Computed values

TPSS predicts that HfTi2VO8 [Cm] (remark: doubtful: it includes the strain energy of another functional's geometry) has a formation energy of -3.0 eV/atom.
As measured, BaO (Fm-3m) has an electron affinity of 0.57 eV (powder, quoted from Tsou and Hensley). DFT-PBE predicts that the (001) surface of rock-salt barium oxide [#225] (film 14.0 angstroms in thickness) has an electron affinity of 1.0 eV.
PET-OMat-S (machine-learned potential) predicts that Si7Ge [#215] has a transverse speed of sound in a polycrystal of 4.677 km/s and an elastic Debye temperature of 560.1 K.
DFT-PBE predicts that a slab model of the (110) surface of NiFe (~9 Å thick ({100} of the parent cubic lattice)) has a magnetic moment of 1.7 μB/atom.
DFT-r2SCAN predicts that Zn substituting for Mg (next to 6 Cd and 6 Mg) in Mg2Cd [Cmcm] (1 in 24) (remark: doubtful: it includes the strain energy of another functional's geometry) has a substitution energy of 0.4 eV.
In the lab, MgTe (F-43m) shows a band gap of 3.5 eV (quoted in the Experimental column of Table 1). HSE06@PBE gives zinc-blende magnesium telluride a theoretical band gap of 3.1 eV.
DFT-PBEsol predicts that a neutral silicon-on-lead antisite (SiPb) (site 1 of 2) in Pb6SiO8 [#186] (30-atom supercell) has a mean outward shift of the defect site's first shell of neighbours of -0.202 Å and a largest shift of a host atom of 0.400 Å.
r2SCAN+rVV10 predicts that an antimony-on-lead substitution (SbPb) (next to 1 Se and 5 Te) in Pb3SnSeTe3 [#123] (substitution level 1/12) (remark: doubtful) has a substitution energy of 1.3 eV.